Computed values

Formula	Symmetry	System	Theory	Remark	Result	lab value
NaGeHAs2O8	#7	temperature: 300	Boltzmann equation in PET-MAD, on a structure that the potential relaxed and DFT didn't	-	mean lattice thermal conductivity at 300 K by the Boltzmann equation in a learned potential 2.76 W/(m K); lattice thermal conductivity in its best direction at 300 K by the Boltzmann equation in a learned potential 3.82 W/(m K); lattice thermal conductivity in its worst direction at 300 K by the Boltzmann equation in a learned potential 2.06 W/(m K); ratio of the best direction's lattice thermal conductivity to the worst's at 300 K by the Boltzmann equation in a learned potential 1.85; mean lattice thermal conductivity with one isotope of each element at 300 K by the Boltzmann equation in a learned potential 2.77 W/(m K); mean width of the phonons, as a share of their frequency, at 300 K by the Boltzmann equation in a learned potential 3.20 %	-
AlP	#216	temperature: 300	Boltzmann equation in PET-MAD, on a structure that the potential relaxed and DFT didn't	-	mean lattice thermal conductivity at 300 K by the Boltzmann equation in a learned potential 111.84 W/(m K); lattice thermal conductivity in its best direction at 300 K by the Boltzmann equation in a learned potential 111.84 W/(m K); lattice thermal conductivity in its worst direction at 300 K by the Boltzmann equation in a learned potential 111.84 W/(m K); ratio of the best direction's lattice thermal conductivity to the worst's at 300 K by the Boltzmann equation in a learned potential 1.00; mean lattice thermal conductivity with one isotope of each element at 300 K by the Boltzmann equation in a learned potential 111.84 W/(m K); mean width of the phonons, as a share of their frequency, at 300 K by the Boltzmann equation in a learned potential 0.29 %	thermal conductivity = 0.9 W/(cm K) (300 K)
LaFeTeO6	#163	temperature: 300	Boltzmann equation in PET-OMat, on a structure that the potential relaxed and DFT didn't	without scattering by spins	mean lattice thermal conductivity at 300 K by the Boltzmann equation in a learned potential 5.76 W/(m K); lattice thermal conductivity in its best direction at 300 K by the Boltzmann equation in a learned potential 6.06 W/(m K); lattice thermal conductivity in its worst direction at 300 K by the Boltzmann equation in a learned potential 5.16 W/(m K); ratio of the best direction's lattice thermal conductivity to the worst's at 300 K by the Boltzmann equation in a learned potential 1.17; mean lattice thermal conductivity with one isotope of each element at 300 K by the Boltzmann equation in a learned potential 5.79 W/(m K); lattice thermal conductivity along a at 300 K by the Boltzmann equation in a learned potential 6.06 W/(m K)	-
Ga4TeSe3	#186	temperature: 300, grain: 20	Boltzmann equation in PET-MAD, on a structure that the potential relaxed and DFT didn't	-	mean lattice thermal conductivity at 300 K by the Boltzmann equation in a learned potential 15.00 W/(m K); lattice thermal conductivity in its best direction at 300 K by the Boltzmann equation in a learned potential 22.15 W/(m K); lattice thermal conductivity in its worst direction at 300 K by the Boltzmann equation in a learned potential 0.70 W/(m K); ratio of the best direction's lattice thermal conductivity to the worst's at 300 K by the Boltzmann equation in a learned potential 31.78; mean lattice thermal conductivity with one isotope of each element at 300 K by the Boltzmann equation in a learned potential 15.78 W/(m K); mean width of the phonons, as a share of their frequency, at 300 K by the Boltzmann equation in a learned potential 0.80 %	-
pyrite-type MgTe2	Pa-3	temperature: 300	Boltzmann equation in PET-MAD, on a structure that the potential relaxed and DFT didn't	-	mean lattice thermal conductivity at 300 K by the Boltzmann equation in a learned potential 4.76 W/(m K); lattice thermal conductivity in its best direction at 300 K by the Boltzmann equation in a learned potential 4.76 W/(m K); lattice thermal conductivity in its worst direction at 300 K by the Boltzmann equation in a learned potential 4.76 W/(m K); ratio of the best direction's lattice thermal conductivity to the worst's at 300 K by the Boltzmann equation in a learned potential 1.00; mean lattice thermal conductivity with one isotope of each element at 300 K by the Boltzmann equation in a learned potential 5.33 W/(m K); mean width of the phonons, as a share of their frequency, at 300 K by the Boltzmann equation in a learned potential 1.50 %	-
Cd4BeS5	I-4	temperature: 300	Boltzmann equation in PET-MAD, on a structure that the potential relaxed and DFT didn't	-	mean lattice thermal conductivity at 300 K by the Boltzmann equation in a learned potential 5.74 W/(m K); lattice thermal conductivity in its best direction at 300 K by the Boltzmann equation in a learned potential 5.84 W/(m K); lattice thermal conductivity in its worst direction at 300 K by the Boltzmann equation in a learned potential 5.55 W/(m K); ratio of the best direction's lattice thermal conductivity to the worst's at 300 K by the Boltzmann equation in a learned potential 1.05; mean lattice thermal conductivity with one isotope of each element at 300 K by the Boltzmann equation in a learned potential 5.85 W/(m K); mean width of the phonons, as a share of their frequency, at 300 K by the Boltzmann equation in a learned potential 1.33 %	-
NaGe2Te3	#12	temperature: 300	Boltzmann equation in PET-MAD, on a structure that the potential relaxed and DFT didn't	-	mean lattice thermal conductivity at 300 K by the Boltzmann equation in a learned potential 0.65 W/(m K); lattice thermal conductivity in its best direction at 300 K by the Boltzmann equation in a learned potential 0.81 W/(m K); lattice thermal conductivity in its worst direction at 300 K by the Boltzmann equation in a learned potential 0.37 W/(m K); ratio of the best direction's lattice thermal conductivity to the worst's at 300 K by the Boltzmann equation in a learned potential 2.19; mean lattice thermal conductivity with one isotope of each element at 300 K by the Boltzmann equation in a learned potential 0.65 W/(m K); mean width of the phonons, as a share of their frequency, at 300 K by the Boltzmann equation in a learned potential 5.97 %	-
Ca2VO3	P-3m1	temperature: 300	Boltzmann equation in PET-OMat, on a structure that the potential relaxed and DFT didn't	-	mean lattice thermal conductivity at 300 K by the Boltzmann equation in a learned potential 18.40 W/(m K); lattice thermal conductivity in its best direction at 300 K by the Boltzmann equation in a learned potential 20.60 W/(m K); lattice thermal conductivity in its worst direction at 300 K by the Boltzmann equation in a learned potential 14.02 W/(m K); ratio of the best direction's lattice thermal conductivity to the worst's at 300 K by the Boltzmann equation in a learned potential 1.47; mean lattice thermal conductivity with one isotope of each element at 300 K by the Boltzmann equation in a learned potential 18.92 W/(m K); mean width of the phonons, as a share of their frequency, at 300 K by the Boltzmann equation in a learned potential 1.07 %	-
Ca2PF	#59	temperature: 300, grain: 20	Boltzmann equation in PET-MAD, on a structure that the potential relaxed and DFT didn't	-	mean lattice thermal conductivity at 300 K by the Boltzmann equation in a learned potential 5.62 W/(m K); lattice thermal conductivity in its best direction at 300 K by the Boltzmann equation in a learned potential 6.67 W/(m K); lattice thermal conductivity in its worst direction at 300 K by the Boltzmann equation in a learned potential 4.75 W/(m K); ratio of the best direction's lattice thermal conductivity to the worst's at 300 K by the Boltzmann equation in a learned potential 1.40; mean lattice thermal conductivity with one isotope of each element at 300 K by the Boltzmann equation in a learned potential 5.67 W/(m K); mean width of the phonons, as a share of their frequency, at 300 K by the Boltzmann equation in a learned potential 1.80 %	-
ZnIn2GeP4	#121	temperature: 300, grain: 20	Boltzmann equation in PET-MAD, on a structure that the potential relaxed and DFT didn't	-	mean lattice thermal conductivity at 300 K by the Boltzmann equation in a learned potential 27.38 W/(m K); lattice thermal conductivity in its best direction at 300 K by the Boltzmann equation in a learned potential 27.67 W/(m K); lattice thermal conductivity in its worst direction at 300 K by the Boltzmann equation in a learned potential 26.79 W/(m K); ratio of the best direction's lattice thermal conductivity to the worst's at 300 K by the Boltzmann equation in a learned potential 1.03; mean lattice thermal conductivity with one isotope of each element at 300 K by the Boltzmann equation in a learned potential 28.21 W/(m K); mean width of the phonons, as a share of their frequency, at 300 K by the Boltzmann equation in a learned potential 0.60 %	-
ZnGa2O4	#227	temperature: 300	Boltzmann equation in PET-OMat, on a structure that the potential relaxed and DFT didn't	-	mean lattice thermal conductivity at 300 K by the Boltzmann equation in a learned potential 18.44 W/(m K); lattice thermal conductivity in its best direction at 300 K by the Boltzmann equation in a learned potential 18.44 W/(m K); lattice thermal conductivity in its worst direction at 300 K by the Boltzmann equation in a learned potential 18.44 W/(m K); ratio of the best direction's lattice thermal conductivity to the worst's at 300 K by the Boltzmann equation in a learned potential 1.00; mean lattice thermal conductivity with one isotope of each element at 300 K by the Boltzmann equation in a learned potential 18.69 W/(m K); mean width of the phonons, as a share of their frequency, at 300 K by the Boltzmann equation in a learned potential 1.70 %	thermal conductivity = 22.9 W/(m K) (single crystal, 295 K, 2-omega method)